Calculated properties

[r2SCAN] Ca2LiNS [P4/mmm, no. 123]: lattice constant a = 4.757 Å, lattice constant c = 3.903 Å, density = 2.504 g/cm³, mean distance to the nearest neighbour = 2.347 Å
[r2SCAN] Ge2SSn2Te3 [R3m, no. 160], biaxially strained by -1.5% in the (0001) plane: lattice constant a = 4.169 Å, lattice constant c = 45.38 Å, density = 5.816 g/cm³, mean distance to the nearest neighbour = 2.826 Å, shortest distance from Sn to its first shell of neighbours = 2.716 Å, longest distance from Sn to its first shell of neighbours = 3.481 Å
[r2SCAN] Mg2RuH6 [Fm-3m]: lattice constant a = 6.606 Å, density = 3.587 g/cm³, mean distance to the nearest neighbour = 1.816 Å
[HSE06] Ba2CaS4Sr [P2/m, no. 10]: lattice constant a = 7.512 Å, lattice constant b = 4.338 Å, lattice constant c = 7.540 Å, density = 3.801 g/cm³, mean distance to the nearest neighbour = 3.019 Å, β of the conventional cell = 109.4 °
[rev-vdW-DF2] BiClSe [R3m, no. 160]: lattice constant a = 4.106 Å, lattice constant c = 18.60 Å, density = 5.933 g/cm³, mean distance to the nearest neighbour = 2.883 Å
[r2SCAN] B2GaInN4 [I-42m, no. 121], -1.6% strain applied along the [001] axis: lattice constant a = 4.109 Å, lattice constant c = 8.693 Å, density = 5.933 g/cm³, mean distance to the nearest neighbour = 1.748 Å, shortest distance from B to its first shell of neighbours = 1.666 Å, longest distance from B to its first shell of neighbours = 1.666 Å
[r2SCAN] MnNi7 [Fm-3m, no. 225]: lattice constant a = 7.025 Å, density = 8.924 g/cm³, mean distance to the nearest neighbour = 2.484 Å
[PBEsol] Ag3FrS2 [C2/m, no. 12]: lattice constant a = 10.12 Å, lattice constant b = 5.843 Å, lattice constant c = 6.298 Å, density = 5.449 g/cm³, mean distance to the nearest neighbour = 2.582 Å, mean distance from Ag to its 2 nearest neighbours = 2.360 Å
[r2SCAN] NbTi3Sb2P2 [P3m1]: lattice constant a = 3.658 Å, lattice constant c = 12.56 Å, density = 6.184 g/cm³, mean distance to the nearest neighbour = 2.542 Å, shortest distance from P to its first shell of neighbours = 2.428 Å, longest distance from P to its first shell of neighbours = 2.481 Å
[r2SCAN] InAl3P4 [I-42m]: lattice constant a = 5.576 Å, lattice constant c = 11.13 Å, density = 3.067 g/cm³, mean distance to the nearest neighbour = 2.389 Å
[PBEsol] 2H-YCuO2 [P63/mmc]: lattice constant a = 3.512 Å, lattice constant c = 11.29 Å, density = 5.082 g/cm³, mean distance to the nearest neighbour = 1.921 Å; vs measured: a = 3.522, c = 11.42 Å (powder)
[r2SCAN] Au2GaPd [Fmmm, no. 69]: lattice constant a = 7.781 Å, lattice constant b = 7.955 Å, lattice constant c = 8.424 Å, density = 14.52 g/cm³, mean distance to the nearest neighbour = 2.608 Å
[HSE06+D3] Kr [P63/mmc], at 3 GPa: lattice constant a = 3.689 Å, lattice constant c = 6.024 Å, density = 3.920 g/cm³, mean distance to the nearest neighbour = 3.689 Å, mean distance from the Kr site to its 12 nearest neighbours = 3.689 Å; vs measured: Kr (fcc, Fm-3m) at ambient pressure: density = 3000 kg/m³, or 3 g/cm³
[r2SCAN] F5InTi [Imm2, no. 44]: lattice constant a = 7.664 Å, lattice constant b = 8.943 Å, lattice constant c = 3.909 Å, density = 3.194 g/cm³, mean distance to the nearest neighbour = 1.969 Å
[r2SCAN] IrSr2 [Fm-3m, no. 225]: lattice constant a = 7.225 Å, density = 6.472 g/cm³, mean distance to the nearest neighbour = 3.128 Å
[r2SCAN] Cs2PdS2 [Immm]: lattice constant a = 3.717 Å, lattice constant b = 7.565 Å, lattice constant c = 10.46 Å, density = 4.927 g/cm³, mean distance to the nearest neighbour = 2.856 Å
[HSE06] Au3KRb2Sb2 [R-3m, no. 166], P = 2 GPa: lattice constant a = 6.306 Å, lattice constant c = 21.57 Å, density = 7.005 g/cm³, mean distance to the nearest neighbour = 3.034 Å, mean distance from the Sb site to its 3 nearest neighbours = 2.663 Å
[r2SCAN] Mg2STe [P3m1, no. 156], P = 1 GPa: lattice constant a = 4.257 Å, lattice constant c = 6.924 Å, density = 3.183 g/cm³, mean distance to the nearest neighbour = 2.521 Å, shortest distance from S to its first shell of neighbours = 2.428 Å, longest distance from S to its first shell of neighbours = 2.528 Å
[r2SCAN] MgS3Se3Zn5 [P3m1, no. 156]: lattice constant a = 3.937 Å, lattice constant c = 19.38 Å, density = 4.367 g/cm³, mean distance to the nearest neighbour = 2.375 Å
[HSE06] Sc2AlN3 [Immm], -0.5% uniaxial strain along [001]: lattice constant a = 3.067 Å, lattice constant b = 4.441 Å, lattice constant c = 9.140 Å, density = 4.240 g/cm³, mean distance to the nearest neighbour = 2.124 Å, shortest distance from N to its first shell of neighbours = 2.089 Å
[r2SCAN] Cd2Se3Te2Zn3 [R3m, no. 160], biaxially strained by +0.5% in the (11-20) plane: lattice constant a = 4.264 Å, lattice constant c = 52.84 Å, density = 5.492 g/cm³, mean distance to the nearest neighbour = 2.559 Å, shortest distance from Te to its first shell of neighbours = 2.626 Å, longest distance from Te to its first shell of neighbours = 2.807 Å
[r2SCAN] RuTi2 [I4/mmm, no. 139]: lattice constant a = 3.076 Å, lattice constant c = 9.622 Å, density = 7.181 g/cm³, mean distance to the nearest neighbour = 2.643 Å
[r2SCAN] MgCdZnO3 [P3m1], -0.5% biaxial strain in the (0001) plane: lattice constant a = 3.301 Å, lattice constant c = 8.381 Å, density = 5.252 g/cm³, mean distance to the nearest neighbour = 1.995 Å, shortest distance from Cd to its first shell of neighbours = 2.164 Å, longest distance from Cd to its first shell of neighbours = 2.200 Å
[r2SCAN] Hg4S3Te [Amm2]: lattice constant a = 4.306 Å, lattice constant b = 8.628 Å, lattice constant c = 12.19 Å, density = 7.526 g/cm³, mean distance to the nearest neighbour = 2.601 Å, mean distance from S to its 4 nearest neighbours = 2.598 Å
[r2SCAN] corundum-type V2O3 [R-3c], +1.6% uniaxial strain along [0001]: lattice constant a = 4.945 Å, lattice constant c = 14.24 Å, density = 4.954 g/cm³, mean distance to the nearest neighbour = 1.973 Å, shortest distance from O to its first shell of neighbours = 1.973 Å, longest distance from O to its first shell of neighbours = 2.069 Å; vs measured: unstrained V2O3 (corundum, R-3c): a = 4.951 Å; unstrained V2O3 (rhombohedral, R-3c): density = 5.01 g/cm³ (X-ray density)
[HSE06] At5Cs2Li3 [C2/m, no. 12], biaxially strained by +1.2% in the (100) plane: lattice constant a = 17.10 Å, lattice constant b = 4.922 Å, lattice constant c = 11.46 Å, density = 5.093 g/cm³, mean distance to the nearest neighbour = 3.095 Å, shortest distance from At to its first shell of neighbours = 2.807 Å
[r2SCAN] YSc2InN4 [Pmmm], +0.75% biaxial strain in the (010) plane: lattice constant a = 3.321 Å, lattice constant b = 4.676 Å, lattice constant c = 6.567 Å, density = 5.694 g/cm³, mean distance to the nearest neighbour = 2.320 Å, shortest distance from Y to its first shell of neighbours = 2.338 Å
[r2SCAN] K2Li2SeTe [P4mm, no. 99]: lattice constant a = 4.666 Å, lattice constant c = 7.498 Å, density = 3.038 g/cm³, mean distance to the nearest neighbour = 2.946 Å, shortest distance from Te to its first shell of neighbours = 2.815 Å, longest distance from Te to its first shell of neighbours = 2.815 Å
[HSE06] B2NP [P3m1, no. 156], P = 8 GPa: lattice constant a = 2.840 Å, lattice constant c = 4.800 Å, density = 3.297 g/cm³, mean distance to the nearest neighbour = 1.670 Å, shortest distance from N to its first shell of neighbours = 1.576 Å, longest distance from N to its first shell of neighbours = 1.708 Å
[r2SCAN] BHf [P2_1/m, no. 11]: lattice constant a = 3.505 Å, lattice constant b = 3.222 Å, lattice constant c = 4.895 Å, density = 12.18 g/cm³, mean distance to the nearest neighbour = 2.209 Å, mean distance from Hf to its 7 nearest neighbours = 2.548 Å; vs measured: BHf (phase not stated): density = 12.8 g/cm³
[r2SCAN] Al3Ga2InN6 [Cm, no. 8]: lattice constant a = 5.550 Å, lattice constant b = 9.600 Å, lattice constant c = 5.163 Å, density = 5.062 g/cm³, mean distance to the nearest neighbour = 1.917 Å, β of the conventional cell = 90.05 °
[HSE06] Ca3Al2As4 [C2/c], +2.4% biaxial strain in the (010) plane: lattice constant a = 13.32 Å, lattice constant b = 10.02 Å, lattice constant c = 6.796 Å, density = 3.474 g/cm³, mean distance to the nearest neighbour = 2.628 Å, shortest distance from Ca to its first shell of neighbours = 2.911 Å; vs measured: unstrained Ca3Al2As4 (C2/c): density = 3.71 g/cm³ (X-ray density, X-ray diffraction)